Simulation summary

Formula	Space group	Case	Functional	Remark	Result	measured
SiC	P21, no. 4	-	HSE06	-	calculated band gap 3.25 eV	SiC (4H, P63mc): band gap 3.2 eV (scanning tunnelling spectroscopy)
LiGeNbO5	Pnma, no. 62	-	HSE06	-	calculated band gap 5.26 eV	-
Pt2ZnAl2Si	I-42d	-	PBEsol	-	formation energy -0.69 eV/atom	-
BiNiPd2Te3	P3m1, no. 156	-	PBEsol	-	volume 21.8 Å³/atom	-
TaMoBC(010)	Cmcm, no. 63	-	r²SCAN	on (010), with the saddle 0.34 eV below the gas	barrier to splitting gaseous H2O in r2SCAN 0.00 eV	-
Zr19C16As4	C2/m, no. 12	-	r²SCAN	-	formation energy -1.00 eV/atom	-
Ac4SbSi2O8Br	P21/m	-	G0W0 from r²SCAN	-	calculated band gap by G0W0 3.55 eV	-
Pr2NiSb2	I-42d	-	r²SCAN+rVV10	-	density 7.18 g/cm³; energy above competing phases 18 meV/atom; states at Fermi level 0.15 per eV per atom	-
AuReN2	P63/mmc, no. 194	-	PBEsol	-	bulk modulus 281 GPa	-
NiThN2	I4/mcm	-	r²SCAN	-	shear modulus 89 GPa; Young's modulus 231 GPa	-
Ta3NbSi2	Fmm2	(100) surface	r²SCAN	-	surface energy 2.74 J/m2	-
AcW4Mo2N9	Cmcm, no. 63	-	r²SCAN	-	volume 12.4 Å³/atom	-